First-principles data

* C2H7N3O2 [P-1], (010)-plane biaxial strain: +1.2%: HSE06+D3 cell parameter a 4.316 Å, b lattice parameter 6.197 Å, c-axis lattice parameter 8.592 Å, ρ_calc 1.584 g/cm³, average nearest-neighbor distance 1.125 Å, shortest C–neighbor distance in the first coordination shell 1.088 Å; vs experiment: C2H7N3O2 (P-1): a = 4.345, b = 6.295, c = 8.543 Å (single crystal, 293 K, single-crystal X-ray diffraction, on the paper's own axes)
* indium bismuthide [P4/nmm]: r²SCAN cell parameter a 4.874 Å, c-axis lattice parameter 5.305 Å, ρ_calc 8.532 g/cm³, average nearest-neighbor distance 3.088 Å, shortest Bi–neighbor distance in the first coordination shell 3.088 Å, maximum distance from Bi to its first-shell neighbors 3.088 Å; vs experiment: a = 5.015 Å (tetragonal PbO (B10) type, X-ray diffraction)
* Lu2Mo2C3 [C2/m]: r²SCAN cell parameter a 11.22 Å, b lattice parameter 3.335 Å, c-axis lattice parameter 5.587 Å, ρ_calc 9.716 g/cm³, average nearest-neighbor distance 2.141 Å, angle between the a and c axes of the conventional cell 109.1 deg
* Ga3In4P3As4 [R3m], at 4.5 GPa: r²SCAN cell parameter a 4.040 Å, c-axis lattice parameter 69.67 Å, ρ_calc 5.368 g/cm³, average nearest-neighbor distance 2.434 Å
* Bi2ZnZr6 [P-62m]: r²SCAN cell parameter a 7.787 Å, c-axis lattice parameter 3.900 Å, ρ_calc 8.357 g/cm³, average nearest-neighbor distance 2.899 Å
* bismuth iridate [Fd-3m], under uniaxial strain of +1.6% in the [111] direction: r²SCAN cell parameter a 10.38 Å, ρ_calc 10.85 g/cm³, average nearest-neighbor distance 2.080 Å, shortest Ir–neighbor distance in the first coordination shell 2.013 Å, maximum distance from Ir to its first-shell neighbors 2.036 Å, average strain perpendicular to the loading direction -0.482 %; vs experiment: unstrained Bi2Ir2O7 (cubic pyrochlore, Fd-3m): a = 10.325 Å (powder, quoted from earlier report)
* HfPt3S4Se4 [P3m1], at 1 GPa: r2SCAN+D3(BJ) cell parameter a 3.642 Å, c-axis lattice parameter 21.27 Å, ρ_calc 8.209 g/cm³, average nearest-neighbor distance 2.482 Å, mean bond length between the Hf site and its 6 nearest neighbours 2.538 Å
* AlLiCu4 [C2/m]: r²SCAN cell parameter a 8.157 Å, b lattice parameter 3.565 Å, c-axis lattice parameter 5.245 Å, ρ_calc 6.621 g/cm³, average nearest-neighbor distance 2.551 Å, angle between the a and c axes of the conventional cell 108.6 deg
* RhIrMnV [Pmmm]: PBEsol (remark: doubtful) cell parameter a 3.622 Å, b lattice parameter 3.769 Å, c-axis lattice parameter 3.785 Å, ρ_calc 12.89 g/cm³, average nearest-neighbor distance 2.614 Å, shortest Mn–neighbor distance in the first coordination shell 2.614 Å
* GaHgCdCuSe4 [I-4]: r²SCAN cell parameter a 5.832 Å, c-axis lattice parameter 11.93 Å, ρ_calc 6.236 g/cm³, average nearest-neighbor distance 2.494 Å
* NbNi5 [F-43m], at 3 GPa: r²SCAN cell parameter a 6.501 Å, ρ_calc 9.342 g/cm³, average nearest-neighbor distance 2.423 Å, shortest Nb–neighbor distance in the first coordination shell 2.696 Å, maximum distance from Nb to its first-shell neighbors 2.815 Å, dilatation ΔV/V -1.238 %
* C24H16S2 [P21/c]: HSE06+D3 cell parameter a 6.108 Å, b lattice parameter 7.530 Å, c-axis lattice parameter 18.58 Å, ρ_calc 1.468 g/cm³, average nearest-neighbor distance 1.201 Å, angle between the a and c axes of the conventional cell 102.7 deg; vs experiment: a = 6.148, b = 7.535 Å (single crystal, 293 K, single-crystal X-ray diffraction, on the paper's own axes)
* Sn2InAu6 [C2/m]: PBEsol cell parameter a 8.583 Å, b lattice parameter 4.938 Å, c-axis lattice parameter 8.644 Å, ρ_calc 14.40 g/cm³, average nearest-neighbor distance 2.834 Å, angle between the a and c axes of the conventional cell 105.1 deg
* tungsten trioxide [P-421m]: PBEsol cell parameter a 7.600 Å, c-axis lattice parameter 3.866 Å, ρ_calc 6.896 g/cm³, average nearest-neighbor distance 1.808 Å; vs experiment: WO3 (monoclinic, P21/c): density 7.2 g/cm³
* CuRu2Ti3 [P4/mmm], under uniaxial strain of +2.4% in the [001] direction: r²SCAN cell parameter a 3.047 Å, c-axis lattice parameter 9.419 Å, ρ_calc 7.772 g/cm³, average nearest-neighbor distance 2.657 Å, shortest Ti–neighbor distance in the first coordination shell 2.648 Å, maximum distance from Ti to its first-shell neighbors 2.682 Å
* Ge6Se5Te [C2/m]: r²SCAN cell parameter a 13.29 Å, b lattice parameter 4.036 Å, c-axis lattice parameter 11.54 Å, ρ_calc 5.657 g/cm³, average nearest-neighbor distance 2.663 Å, angle between the a and c axes of the conventional cell 114.7 deg